Simulation summary

Ga3AlP4 (Pmm2), +3.38% shear strain between [100] and [010] by PBEsol (remark: without LO-TO splitting) -> top optical phonon 442 cm-1
rhombohedral BiAlO3 (R3m) by PBE -> calculated band gap 2.6 eV
dolomite-type MgCdC2O6 by LDA -> energy of formation -1.9 eV/atom
Al2NP (R3m), +1.6% uniaxial strain along [1-100] by r²SCAN+D3(BJ)-ATM -> calculated band gap 0.0 eV
GeBiScTe4, freestanding sheet by PET-OMat-S (machine-learned potential) (remark: without LO-TO splitting) -> top optical phonon 224 cm-1
monoclinic La2SO6 (C2/c) by PBE -> shortest distance from O to its first shell of neighbours 1.485 Å, longest distance from O to its first shell of neighbours 2.454 Å
high quartz (silica), +3% biaxial strain in the (0001) plane, other dimensions held by optB88-vdW -> mean electron mass 0.51 m_e; vs measured: SiO2 (amorphous): electron mass = 0.5 m_e (film, tunnelling effective mass, thermally grown thin oxide, Fowler-Nordheim tunnelling)
monoclinic YAl3O6 (C2/m), -3.6% biaxial strain in the (001) plane by r2SCAN (remark: doubtful) -> hole mass (harmonic mean over directions) 1.269 m_e, energy relative to the unstrained cell 35.54 meV/atom
monoclinic Pt4SSe4Te3 (Pm), +2.4% shear strain between [010] and [001] by r²SCAN+D3(BJ) -> mean distance to the nearest neighbour 2.539 Å, shortest distance from Pt to its first shell of neighbours 2.459 Å, longest distance from Pt to its first shell of neighbours 2.658 Å
monoclinic Ge4SSe3 (Pm), -2.25% uniaxial strain along [010] by rev-vdW-DF2 -> volume 23 Å³/atom
orthorhombic Fe2PtNi (Pmmm), +1% biaxial strain in the (001) plane by PBEsol -> calculated band gap 0.0 eV
hexagonal Ni8In3Bi (P-6m2), at 6 GPa by r2SCAN -> density of states within about 0.4 eV of the Fermi level 0.662 states/eV per atom
monoclinic ScGaAl6N8 (C2/m) by PBEsol -> calculated band gap 2.6 eV
monoclinic Hf5Ti3N8 (C2/m) by MACE-MPA-0 (machine-learned potential) -> lowest optical phonon at the zone centre (negative if imaginary) 89.91 cm⁻¹
trigonal TiMoS2Se2 (P3m1) by r2SCAN (remark: doubtful) -> density of states within about 0.2 eV of the Fermi level 0.180 states/eV per atom
tetragonal SRO (I4/mcm) by LAK -> net moment 0.4 μB/atom; vs measured: SrRuO3 (Pnma): net moment = 0.324 μB/atom (roughly, extrapolated to 0 K, by SQUID magnetometry, on a single crystal)
ScGe2SbSe5, sheet, +1.5% biaxial strain in its plane by PET-OMat-S (machine-learned potential) -> energy relative to the unstrained cell 2.925 meV/atom, mean in-plane stress, positive in tension 1.994 N/m
MoSeTe, freestanding sheet by PBEsol (remark: without LO-TO splitting) -> top optical phonon 321 cm-1
RuCS (Pmn21), -3.6% biaxial strain in the (100) plane by PET-MAD-S 1.6 (machine-learned potential) -> energy relative to the unstrained cell 59.80 meV/atom, mean in-plane stress, positive in tension -24.93 GPa
orthorhombic Pt2Ge (Pnma), on the lattice of Ni2Ge by PBEsol -> mean distance to the nearest neighbour 2.342 Å, mean distance from the Pt site to its 13 nearest neighbours 2.588 Å
2H-tungsten disulfide, -0.75% uniaxial strain along [11-20] by HSE06@PBE -> calculated band gap 1.5 eV; vs measured: unstrained WS2 (2H, P63/mmc): band gap = 1.35 eV (single crystal, 300 K, indirect, optical absorption)
GaAl2Sb3 (P3m1), +2.4% biaxial strain in the (10-10) plane by r²SCAN+D3(BJ)-ATM+SOC -> volume 30 Å³/atom
ZrNCl, sheet, -0.75% uniaxial strain in its plane, at right angles to a shortest lattice vector by LDA -> calculated smallest direct gap 2.080 eV
Be2LuN2Cl (P-6m2) by RPBE -> calculated band gap 1.0 eV
monoclinic HfCoNi2Si4 (Pm), -1% uniaxial strain along [100] by LAK -> density of states within about 0.2 eV of the Fermi level 0.447 states/eV per atom
orthorhombic Al3B5N8 (Amm2), at 4 GPa by r²SCAN+D3(BJ) (remark: doubtful) -> hole mass (harmonic mean over directions) 1.079 m_e
cubic niobium monocarbide (F-43m) by PBE -> volume 14 Å³/atom; vs measured: NbC (Fm-3m): volume = 11.16 Å³/atom (diffraction)
orthorhombic HfZrF8 (C222) by LDA (remark: doubtful) -> hole mass (harmonic mean over directions) 2.592 m_e
NiWO3F2 (Cmcm) by PBE+U -> volume 13 Å³/atom
antimony, freestanding sheet, +1% biaxial strain in its plane by LDA+SOC -> calculated smallest direct gap 0.211 eV
rhombohedral InBP2 (R3m) by PET-OMat-S (machine-learned potential) (remark: without LO-TO splitting) -> top optical phonon 732 cm-1
monoclinic Pb3Ti2SnO9 (Cm), +4.5% shear strain between [001] and [010] by r2SCAN (remark: doubtful) -> mean electron mass 1.84 m_e